Calculated properties

PET-OMAD-S (machine-learned potential) gives cubic CdTe (-1.2% (001) biaxial strain) an average volume per atom of 34 Å3/atom. Experimentally, unstrained CdTe (F-43m) has a volume of 34.01 Å³/atom (diffraction).
r²SCAN predicts that W2MoSe9 (Cmmm) has an E_form of 0.1 eV atom⁻¹.
vdW-DF-cx gives beta-ZrMo2O8 ((010)-plane biaxial strain: +3%, cell clamped out of plane) an E(ε) − E(0) of 19.41 meV per atom and an average in-plane stress (tensile positive) of 7.553 GPa.
GGA-PBE gives Zn3As2 (Pn-3m) (at a pressure of 6 GPa) (remark: doubtful) a D(E) averaged from about 0.2 eV below to about 0.2 eV above EF of 0.146 states/eV per atom.
MACE-MPA-0 (machine-learned potential) gives DyTlSeTe (R3m) an E_form of -1.2 eV atom⁻¹.
r²SCAN predicts that PbSi3 (Fmm2) (remark: doubtful: it includes the strain energy of another functional's geometry) has an E_form of 0.3 eV atom⁻¹.
revTPSS predicts that VHfS2Se2 (P-3m1) has a calculated bandgap energy of 0.0 eV.
PET-OMAD-S (machine-learned potential) gives TaP (I41md) (remark: without LO-TO splitting) a highest optical phonon frequency at Γ of 394 cm^-1. When it is measured, the highest zone-centre phonon is 410.9 cm⁻¹ (non-centrosymmetric body-centred tetragonal (NbAs type), single crystal, 300 K, polarized micro-Raman).
GGA-PBE predicts that L11 PtCo (R-3m) has a D(E) averaged from about 0.2 eV below to about 0.2 eV above EF of 1.082 states/eV per atom, a Fermi velocity averaged over the Fermi surface of 3.833 10⁵ m/s, a spin polarization P close to the Fermi level of -66.33 % and a largest local magnetic moment (spin contribution) of 1.895 μB. When PtCo (CuAuI type, P4/mmm) is measured, the ordered moment is 1.6 μB (for Co, atomically ordered).
GGA-PBEsol predicts that CsGeBrCl2 (P4/mmm) has a lowest q = 0 optical phonon frequency ν_opt (minus sign if imaginary) of -106.3 cm^-1.
SevenNet-l3i5 (machine-learned potential) gives Ir3Si (Pm-3m) an average volume per atom of 14 Å3/atom.
GGA-PBEsol gives K2TaNbO6 (P4/mmm) (remark: doubtful) a hole effective mass mh* harmonically averaged over directions of 1.441 m0.
GGA-PBEsol predicts that Ba2FeTaO6 (P4/mmm) has a D(E) averaged from about 0.2 eV below to about 0.2 eV above EF of 0.243 states/eV per atom, a spin polarization P close to the Fermi level of -50.17 % and a largest local magnetic moment (spin contribution) of 3.372 μB.
GGA-PBE gives AuIn4 (C2/m) (-1% (100) biaxial strain) a D(E) averaged from about 0.2 eV below to about 0.2 eV above EF of 0.395 states/eV per atom.
PET-MAD-S 1.6 (machine-learned potential) gives NaBrF2 (R-3m) a lowest q = 0 optical phonon frequency ν_opt (minus sign if imaginary) of -86.63 cm^-1.
GGA-PBE predicts that W2Fe4ZnSn (R-3m) (magnetic moments reversed on every other (10-10) plane) has an average volume per atom of 13 Å3/atom.
GGA-PBE predicts that Ge5Si11 (Pm) (-0.5% (001) biaxial strain) has a hole effective mass mh* harmonically averaged over directions of 0.165 m0, an E(ε) − E(0) of 0.637 meV per atom and an average in-plane stress (tensile positive) of -0.978 GPa.
rVV10 predicts that SrCaTe2 (P4/mmm) has an average volume per atom of 35 Å3/atom.
GGA-PBEsol predicts that NbWAl6 (P4/mmm) has a D(E) averaged from about 0.2 eV below to about 0.2 eV above EF of 0.450 states/eV per atom.
AM05 gives RuSi2 (Fm-3m) a D(E) averaged from about 0.2 eV below to about 0.2 eV above EF of 0.721 states/eV per atom and a Fermi velocity averaged over the Fermi surface of 5.830 10⁵ m/s.
PBE+D4 gives Al2O3 (R3m) (+1.2% uniaxial strain along [0001]) a hole effective mass mh* harmonically averaged over directions of 0.775 m0, an E(ε) − E(0) of 1.477 meV per atom and a uniaxial tensile stress (negative in compression) of 4.306 GPa.
LDA gives a sheet of GeSb2Se2Te2 an average two-dimensional elastic modulus E2D of 94.61 N/m.
MACE-MPA-0 (machine-learned potential) gives Hf3Ni2Si3 (Cmcm) (+2% (001) biaxial strain) an average volume per atom of 16 Å3/atom. As measured, unstrained Hf3Ni2Si3 (Cmcm) has a volume of 15.35 Å³/atom (diffraction).
GGA-PBE predicts that KNi2PBr (I4mm) (at 2 GPa) has a calculated bandgap energy of 0.0 eV.
r²SCAN predicts that Ta2Al3C4 (P63/mmc) (+2% strain along [1-100], no Poisson relaxation) has a D(E) averaged from about 0.4 eV below to about 0.4 eV above EF of 0.133 states/eV per atom, an E(ε) − E(0) of 6.080 meV per atom and a uniaxial tensile stress (negative in compression) of 8.458 GPa.
PW91 predicts that NaCl-type AlAs has a B0 of 82 GPa. Measurements on AlAs (zincblende, F-43m) find a bulk modulus of 77.9 GPa.
LDA gives PbTi2SnS6 (P4/mmm) (remark: doubtful) a D(E) averaged from about 0.2 eV below to about 0.2 eV above EF of 0.281 states/eV per atom.
GGA-PBE predicts that Cd2Hg2S2TeSe (Pm) (+2.4% strain along [001], no Poisson relaxation) has an average distance from each atom to its closest neighbor of 2.659 Å, a d_min(Se–first shell) of 2.705 Å and a first-shell Se bond distance (max.) of 2.769 Å.
PET-OMat-S (machine-learned potential) predicts that NaSb (P4/mmm) (+1% (001) biaxial strain) has an E(ε) − E(0) of 1.016 meV per atom and an average in-plane stress (tensile positive) of 0.615 GPa.
SevenNet-0+D3(BJ) (machine-learned potential) gives GaS (P-6m2) an average volume per atom of 21 Å3/atom. Experiment gives GaS (P63/mmc) a volume of 21.57 Å³/atom (diffraction).
r²SCAN gives Al3PAs2 (Imm2) (remark: without LO-TO splitting) a highest optical phonon frequency at Γ of 422 cm^-1.
vdW-DF predicts that B2AlAs3 (Imm2) has a B0 of 89 GPa.